Calculated properties

Tl2CdGeS4 (I-42m, tetragonal) by DFT (r2SCAN) → volume 25.2 Å³ per atom
Ti6Ru6OsAl (R-3, rhombohedral) by DFT (r2SCAN) → volume 14.3 Å³ per atom
Mg4VO5 (R-3m, rhombohedral) by DFT (r2SCAN) → volume 9.4 Å³ per atom
ScHf4TaSi4 (P4/mnc) by DFT (r2SCAN) → volume 17.6 Å³ per atom
CaTi4Sn3O12 (R-3) by DFT (r2SCAN) → volume 15.4 Å³ per atom
As2O3 (Pccn, orthorhombic) by r2SCAN+rVV10 → volume 15.1 Å³ per atom [expt.: As2O3 (P21/c): volume = 15.41 Å³/atom (diffraction)]
Na4CuSc2In3ZrS12 (C2/m, monoclinic) by r2SCAN+rVV10 → volume 20.5 Å³ per atom
W3SeS5 (Cmc21, orthorhombic) by HSE06+D3 → volume 17.1 Å³ per atom